Simulation summary

At the r2SCAN+rVV10 level, Pt3Co3Al2 (Pmmm) shows an electronic density of states near the Fermi level (within about 0.2 eV) of 0.502 states/eV per atom, a DOS spin polarization near EF of -61.12 % and a maximum local spin moment of 1.834 μB.
At the DD-r2SCANH level, C6H2Al2Cl2O4 (P-1) shows a theoretical minimum direct energy gap of 4.847 eV.
At the HSE06 hybrid DFT level, VAg3 (I4/mmm) (remark: not the ground state; doubtful: it includes the strain energy of another functional's geometry) shows an enthalpy of formation of 0.14 eV per atom.
At the HSE06 hybrid DFT level, W2Mo intermetallic (Cmcm) (under biaxial strain of +1.6% in the (001) plane) shows an electronic density of states near the Fermi level (within about 0.2 eV) of 0.360 states/eV per atom.
According to DFT-LDA, Ti3NiRh2 intermetallic (P4/mmm) has a V/N of 13.6 Å³/atom.
According to MACE-MPA-0 (machine-learned potential), the cesium cadmium lead oxide Cs2CdPbO4 (P-1) has a polycrystalline shear wave velocity of 1.983 km s⁻¹ and a θD from the mean sound velocity of 248.9 K.
According to HSE06 hybrid DFT, W5Rh intermetallic (P4/mmm) has a theoretical band gap of 0.00 eV.
At the MS-PBEl level, Ga2Te2ClBr (Cm) (remark: doubtful: it includes the strain energy of another functional's geometry) shows an enthalpy of formation of -0.62 eV per atom.
At the HSE06 hybrid DFT level, YIr2Zn3 (P6/mmm) shows a theoretical band gap of 0.00 eV.
In experiments on C24H12Cl4N4O2S8 (P-1) at ambient pressure, the volume is 13.26 Å³/atom (293 K, diffraction). According to DFT-LDA, C24H12Cl4N4O2S8 (P-1) (at 1.5 gigapascals) has a V/N of 11.0 Å³/atom.
According to rev-vdW-DF2, the ruthenium oxide RuO4 (C2/c) (-1.5% [100] uniaxial strain) has a median optical transition energy E_med of 4.290 eV, a strain energy of 0.339 meV/atom and a uniaxial tensile stress (negative in compression) of -0.403 GPa.
At the PET-OMat-S (machine-learned potential) level, the lanthanum vanadium nickel oxide La2VNiO6 (R-3) (under biaxial strain of -0.5% in the (0001) plane) (remark: not the ground state) shows a strain energy of 0.568 meV/atom and a mean in-plane normal stress in the tension-positive convention of -1.493 GPa.
At the PET-OMat-S (machine-learned potential) level, Ga7N5P2 (R3m) shows an arithmetic mean of the Voigt and Reuss shear moduli of 70.44 GPa, an isotropic Young's modulus in the Voigt–Reuss–Hill (VRH) scheme of 176.9 GPa, a second-order elastic constant C11 of 214.1 GPa, a second-order elastic constant C12 of 67.48 GPa, a second-order elastic constant C13 of 62.73 GPa and a second-order elastic constant C33 of 279.5 GPa.
At the rVV10 level, SbB4N5 (I-4) shows a theoretical band gap of 0.45 eV.
According to HSE06+D3(BJ), C8H9NSe (P-1) (remark: doubtful: the cell isn't fully relaxed; without LO-TO splitting) has a top zone-centre optical mode of 3269 cm⁻¹.
According to BEEF-vdW, TiRu4Al3 intermetallic (P4/mmm) (remark: doubtful: the average over energy may be far from the value at the Fermi level itself, and can even change the other way) has an electronic density of states near the Fermi level (within about 0.4 eV) of 0.732 states/eV per atom.
According to BEEF-vdW, InGa3AsBi3 (Amm2) has an enthalpy of formation of -0.04 eV per atom.
At the DFT (PBEsol) level, Ir5Al6 intermetallic (Immm) shows a bulk modulus B0 of 212 GPa.
At the HSE06+D3(BJ) level, C4H8N10O8 (P-1) (under biaxial strain of +3% in the (001) plane) shows a theoretical band gap of 3.75 eV.
At the rMS-RPBEl level, NbMo3C4 (Fmm2) shows an electronic density of states near the Fermi level (within about 0.2 eV) of 0.364 states/eV per atom.
At the BLYP level, HfIr5Al4 intermetallic (P4/mmm) (+1.5% [001] uniaxial strain) shows an electronic density of states near the Fermi level (within about 0.2 eV) of 0.222 states/eV per atom.
According to r2SCAN meta-GGA, the indium gallium aluminum phosphide InGaAlP3 (P3m1) (cell parameters taken from InGaAlAs3) has a theoretical minimum direct energy gap of 0.987 eV.
According to MACE-MPA-0 (machine-learned potential), the sodium thallium iron oxide Na2TlFeO4 (P2/m) has a V/N of 12.6 Å³/atom.
At the EAM (force field) level, FePd4Ni4 intermetallic (I4/mmm) shows a V/N of 12.9 Å³/atom.
According to HSE06 hybrid DFT, the yttrium barium silver oxide YBa2Ag3O6 (P4/mmm) (at 12 gigapascals) has an electronic density of states near the Fermi level (within about 0.4 eV) of 0.076 states/eV per atom.
At the BLYP level, Au6InSn2 intermetallic (C2/m) (under +2.25% shear between [100] and [010]) shows an electronic density of states near the Fermi level (within about 0.2 eV) of 0.335 states/eV per atom.
According to DFT (PBEsol), MgSrCaFeO6 (F-43m) has a magnetic moment of 0.40 Bohr magnetons per atom.
At the DFT (PBEsol) level, MnFeCo3Ni3 intermetallic (Cccm) (under biaxial strain of +2% in the (001) plane) shows an electronic density of states near the Fermi level (within about 0.4 eV) of 1.238 states/eV per atom, a DOS spin polarization near EF of -8.85 %, a maximum local spin moment of 2.687 μB, a strain energy of 5.045 meV/atom and a mean in-plane normal stress in the tension-positive convention of 3.603 GPa.
When NiTa2 (I4/mcm) is measured, the band gap is 0 eV (C16, a metal, no gap). At the HSE06 hybrid DFT level, CuAl2-type NiTa2 shows a theoretical band gap of 0.00 eV.
According to GAM, CdAuAgSiS4 (I-4) has a hole effective mass (harmonic mean over directions) of 1.024 m_e.
According to HSE06 hybrid DFT, the magnesium cadmium mercury telluride Mg2CdHgTe4 (I-4) (under biaxial strain of -1.5% in the (001) plane) has a theoretical minimum direct energy gap of 1.928 eV, a hole effective mass (harmonic mean over directions) of 0.314 m_e, a strain energy of 2.069 meV/atom and a mean in-plane normal stress in the tension-positive convention of -0.626 GPa.
At the DFT-LDA level, Hf3Ta2WN6 (P3m1) (+1.5% uniaxial strain along [11-20]) shows an electronic density of states near the Fermi level (within about 0.4 eV) of 0.333 states/eV per atom.